Simulation summary

crystal	symmetry	case	theory	V/N [Å³/atom]	observed
Sc6RuSe2	P-62m	-	SevenNet-0 (machine-learned potential)	19.9	-
γ-Ba4Ta2O9	P63/m	-	r2SCAN	17.7	volume = 17.83 Å³/atom (diffraction)
LaInAl2O6	R32	-	r2SCAN	10.5	-
TiCrMn2Rh12	I4/mmm	-	r2SCAN	13.8	-
MgIn2Se4	R-3m	-	rev-vdW-DF2	27.6	-
Ta12Os3Ir	I4/mmm	-	r2SCAN	17.0	-
C4H20B4Cl2N2O6	P-1	at 0.5 GPa	r²SCAN+D4	9.0	-
BaLiPt	P4/nmm	-	r2SCAN	24.5	-
BiCN2F	Cmcm	-	SevenNet-0 (machine-learned potential)	13.4	-
BaNiS2O8	R-3	-	MS0	12.7	-
Ni8Al2P	Immm	-	PBEsol	11.1	-
MnFeIr2Co2In2	P-4m2	P-4m2-ordered, unlike-pair fraction 67%	r2SCAN	14.7	-
TiSe5	Cmcm	(010) biaxial strain, ε = +2.4%	r²SCAN+rVV10	25.3	-
PbMoF6	R-3	-	GAM	18.8	-
Hg5SeTe4	I-4m2	-	r2SCAN	34.4	-
cubic perovskite PbSnO3	Pm-3m	-	r²SCAN+rVV10	13.5	PbSnO3 (Fd-3m): volume = 15.39 Å³/atom (diffraction)